DFT results

* Mg2PBr (R-3m): PBE (remark: doubtful) hole effective mass (harmonic mean over directions) 0.371 m0
* calcium selenide (Fm-3m), at the lattice parameters of CaS: PBE calculated lowest direct band-gap energy E_dir 3.085 eV; vs experiment: unstrained CaSe (NaCl type, Fm-3m): smallest direct gap 4.9 eV (single crystal, 2 K, direct gap at X point)
* Mg3Zn2O5 (R-3m), -3% axial strain in the [1-100] direction: rigid-ion Morse (force field) mean atomic volume 9.2 Å^3/atom
* HfZrS4 (P-3m1), biaxially strained by -0.8% in the (0001) plane: LDA mean atomic volume 20.7 Å^3/atom
* InGaO3 (Cm), -2.4% biaxial strain in the (010) plane, other dimensions held: PBEsol calculated bandgap 1.67 eV; vs experiment: unstrained InGaO3 (β-Ga2O3 type, C2/m): band gap 3.3 eV (approximate)
* GaAlO3 (Cm), uniaxial ε_[100] = +4.5%, ε_⊥ = 0: PBE total energy per atom referenced to zero strain 13.63 meV per atom, applied uniaxial stress (σ > 0 for tension) 9.344 GPa
* RuNi3Cu2Al4 (P3m1): PBEsol crystallographic density D_x 6.332 g/cc, average nearest-neighbor distance 2.389 angstrom, lattice parameter a 3.980 angstrom, length of lattice vector c 9.793 angstrom, ⟨d_NN⟩ (Ru site, 11-fold coordination) 2.590 angstrom
* MgLu2S4 (Fd-3m), Fd-3m input geometry: PBEsol crystallographic density D_x 5.212 g/cc, average nearest-neighbor distance 2.518 angstrom, lattice parameter a 10.86 angstrom, minimum pair distance r_min around Mg sites 2.465 angstrom; vs experiment: a = 10.949 Å (diffraction)
* α-lithium aluminum oxide: PBE mean atomic volume 8.3 Å^3/atom; vs experiment: LiAlO2 (P41212): volume 10.43 Å³/atom (345 K, diffraction)
* Ba2SbNbO6 (P4/mmm): PBE enthalpy of formation -2.42 eV atom⁻¹
* In8Te2Se3S3 (Cm): rev-vdW-DF2 (remark: doubtful: the gap is so narrow that the bands may be inverted) effective mass of electrons 0.06 m0
* HZO (P-4m2), biaxially strained by +2.4% in the (001) plane: PBEsol mean atomic volume 11.4 Å^3/atom
* CoCuIn2 (P-6m2), at 12 GPa: PBEsol mean atomic volume 14.8 Å^3/atom
* Nb3Co (Pm-3n): PET-OMat-S (machine-learned potential) shear modulus (VRH average) 82.62 GPa, Hill-averaged Young's modulus 215.3 GPa, elastic modulus C11 372.2 GPa, elastic modulus C12 87.05 GPa, elastic modulus C44 56.40 GPa, Poisson's ratio (Voigt–Reuss–Hill average) 0.303
* Ge3SiO8 (C2), +3% uniaxial strain along [100]: HSE06@PBE calculated bandgap 5.46 eV
* TaNbO5 (Amm2): HSE06 (remark: doubtful: it includes the strain energy of another functional's geometry) ΔE relative to the P2/m configuration -1.039 meV per atom
* LiLaZn4Ge4 (P4mm), +3% uniaxial strain along [110]: RPBE average DOS within approximately ±0.2 eV of the Fermi level 0.195 states/eV per atom
* LiPd2Sb (Fm-3m): r2SCAN mean atomic volume 15.9 Å^3/atom
* MnFeCr4S8 (F-43m), -3% axial strain in the [110] direction: PBE (remark: not the ground state; doubtful: the average over energy may be far from the value at the Fermi level itself, and can even change the other way) average DOS within approximately ±0.4 eV of the Fermi level 0.433 states/eV per atom, degree of spin polarisation around E_F -23.41 %
* delta-TaN (Fm-3m): PBE (remark: without LO-TO splitting) highest-frequency Γ mode without LO–TO splitting 395 1/cm
* Al8Te2Se5S (Pm): HSE06 calculated bandgap 1.66 eV
* LaPt2GeSi (Pmm2): PBEsol enthalpy of formation -1.08 eV atom⁻¹
* GeSiO4 (Cmmm), -0.75% axial strain in the [100] direction: PBEsol lattice parameter a 6.017 angstrom, lattice parameter b 6.125 angstrom, length of lattice vector c 2.793 angstrom, crystallographic density D_x 5.315 g/cc, average nearest-neighbor distance 1.803 angstrom, smallest first-neighbour distance of silicon 1.785 angstrom
* Na4Mg2SeS3 (Amm2): PBEsol ΔE relative to the Fmm2 configuration 1.378 meV per atom
* Pb2Sc2Se5 (P-3m1), P-3m1 configuration, 29% heteroatomic pairs: PBE calculated bandgap 0.29 eV
* Pb2ZnS2Se (P-3m1): PBEsol enthalpy of formation -0.47 eV atom⁻¹
* simple cubic bismuth: PBE (remark: doubtful) Fermi velocity averaged over the Fermi surface 15.88 10⁵ m/s
* GeSi3O8 (C2/m), biaxially strained by +1% in the (100) plane: PBEsol effective mass of electrons 0.42 m0
* B2NP (P3m1), at 3 GPa: GFN1-xTB (tight binding) average DOS within approximately ±0.4 eV of the Fermi level 0.198 states/eV per atom
* VHfTaC3 (P-3m1), +0.8% axial strain in the [0001] direction: PBE mean atomic volume 11.0 Å^3/atom
* HfSnS2Se2, two-dimensional (2D) nanosheet, +0.5% uniaxial strain along the shortest lattice vector: r2SCAN total energy per atom referenced to zero strain 0.196 meV per atom, uniaxial stress as force per unit width (positive for tension) 0.367 N/m
* akimotoite (magnesium metasilicate), biaxially strained by -3% in the (0001) plane: PET-OMat-S (machine-learned potential) mean atomic volume 8.6 Å^3/atom; vs experiment: unstrained MgSiO3 (R-3): volume 8.75 Å³/atom (diffraction)